Calculated properties

GaN, layered hexagonal, buckling suppressed by constraint, cation-site dopants Mg (25%) and Hf (25%), fully relaxed, single Ga<sub>24</sub>Mg<sub>12</sub>Hf<sub>12</sub>N<sub>48</sub> SQS by LDA (remark: not checked against measurements) => lattice parameter a 3.472 angstrom, c 4.477 angstrom
Al<sub>0.67</sub>Sc<sub>0.33</sub>N with 8.33% cation-site Ga doping in the layered-hexagonal (h-BN-type) phase, layers held planar, epitaxially strained to the (0001) plane of the wurtzite phase at 0% biaxial strain, single Al<sub>28</sub>Sc<sub>16</sub>Ga<sub>4</sub>N<sub>48</sub> SQS by LDA (remark: not checked against measurements) => lattice parameter a 3.248 angstrom, c 4.448 angstrom
Ga-substituted Al<sub>0.75</sub>Sc<sub>0.25</sub>N in the zinc blende structure, with a Ga cation site fraction of 16.7%, fully relaxed, single Al<sub>28</sub>Sc<sub>12</sub>Ga<sub>8</sub>N<sub>48</sub> SQS by GGA-PBEsol => lattice parameter a 4.514 angstrom
Hf<sub>0.5</sub>Zr<sub>0.5</sub>O<sub>2</sub>:Mg (Pca2₁, 9.38% cation-site substitution, 4.69% of O sites vacant for charge balance), fully relaxed, single Zr<sub>15</sub>Hf<sub>14</sub>Mg<sub>3</sub>O<sub>61</sub> SQS by GGA-PBEsol (remark: not checked against measurements) => lattice parameter a 5.194 angstrom, cell parameter b 5.039 angstrom, c 5.064 angstrom
zinc blende Al0.67Sc0.33N with Y on 8.33% of the cation sites, stress-free, one quasi-random Al28Sc16Y4N48 cell by GGA-PBEsol (remark: not checked against measurements) => lattice parameter a 4.601 angstrom
wurtzite AlN alloyed with Zn and Sn at 25% and 25% of the cation sites, respectively, fully relaxed, single Al<sub>24</sub>Zn<sub>12</sub>Sn<sub>12</sub>N<sub>48</sub> SQS by r2SCAN+rVV10 (remark: not checked against measurements) => lattice parameter a 3.235 angstrom, c 5.222 angstrom
C49 zirconium disilicide, cell edges c, a, b in order of increasing length by r²SCAN => lattice parameter a 3.688 angstrom, cell parameter along the b axis 14.865 angstrom, lattice constant c 3.666 angstrom [observed: a = 3.697, b = 14.74, c = 3.666 Å (powder, Debye-Scherrer X-ray diffraction, on the paper's own axes)]
Dy-doped wurtzite AlN with Dy on 8.33% of cation sites, fully relaxed, single Al<sub>44</sub>Dy<sub>4</sub>N<sub>48</sub> SQS by r2SCAN+rVV10 (remark: not checked against measurements) => lattice parameter a 3.165 angstrom, c 5.025 angstrom
Y-doped wurtzite GaN with Y on 25% of cation sites, fully relaxed, single Ga<sub>36</sub>Y<sub>12</sub>N<sub>48</sub> SQS by HSE06 (remark: not checked against measurements) => lattice parameter a 3.348 angstrom, c 5.272 angstrom
zinc and tungsten co-doped zinc blende AlN, 25 at.% Zn and 8.33 at.% W on the cation sublattice, fully relaxed, single Al<sub>32</sub>Zn<sub>12</sub>W<sub>4</sub>N<sub>48</sub> SQS by LDA (remark: not checked against measurements) => lattice parameter a 4.420 angstrom
orthorhombic (oIII, Pca2_1) Hf<sub>0.75</sub>Zr<sub>0.25</sub>O<sub>2</sub> with 6.25% of its oxygen sites left vacant without charge compensation, fully relaxed, single Hf<sub>24</sub>Zr<sub>8</sub>O<sub>60</sub> SQS by LDA (remark: not checked against measurements) => lattice parameter a 5.183 angstrom, cell parameter b 4.985 angstrom, c 4.971 angstrom
cubic rocksalt (B1) GaN with magnesium and silicon substituting 25% and 25% of the cations, respectively, fully relaxed, single Ga<sub>24</sub>Mg<sub>12</sub>Si<sub>12</sub>N<sub>48</sub> SQS by GGA-PBEsol (remark: not checked against measurements) => lattice parameter a 4.177 angstrom